Computed values

| compound | space group | experiment | functional | result |
|---|---|---|---|---|
| Zr4TiSn2Sb2 | C2221 | - | DFT-r2SCAN | density 7.58 g/cm³; energy above competing phases 29 meV/atom; cohesive energy 5.00 eV/atom; states at Fermi level 0.33 per eV per atom |
| In5 La1 Rh1 | P4/mmm, no. 123 | band gap = 0 eV (a metal, no gap) | DFT-r2SCAN | theoretical band gap 0.0 eV |
| antifluorite lithium sulphide | Fm-3m, no. 225 | - | r²SCANh | net moment 0.0 μB per atom |
| Cr2O3F | Amm2 | - | r²SCAN+U | largest atomic moment 2.19 μB; magnetisation 0.97 T; size of the spin polarisation at Fermi level 100 %; lead of parallel spins over the best other order 10 meV per magnetic atom |
| Ba1 Cl3 O3 Re1 | R3, no. 146 | - | r²SCAN+rVV10 | net moment 0.0 μB per atom |
| F3 Rb1 Sn1 | P6_3mc, no. 186 | F3 Rb1 Sn1 (P21/c): volume = 20.64 Å³/atom (296 K, diffraction) | DFT-r2SCAN | volume 28 Å³ per atom |
| O8 P1 Ru2 Tl1 | C2, no. 5 | - | DFT-r2SCAN | volume 13 Å³ per atom |
| Ba1 Co1 Cu1 O3 | C2/c, no. 15 | - | DFT-r2SCAN | theoretical band gap 0.7 eV |
| Th3Ni3P4 | I-43d | - | DFT-r2SCAN | energy of formation -1.2 eV per atom |
| Br3 Cr7 Se9 | P1, no. 1 | - | DFT-r2SCAN | net moment 1.1 μB per atom |
| K4CrAgSb2 | Pmma | - | DFT-r2SCAN | net moment 0.0 μB per atom |
| Li4 O5 Sb1 | P-1, no. 2 | - | a learned potential, on a structure that the potential relaxed and DFT didn't | volume by a learned potential, on a structure that it relaxed and DFT didn't 9.23 Å³ per atom; energy above rivals by a learned potential, on a structure that it relaxed and DFT didn't 76 meV per atom |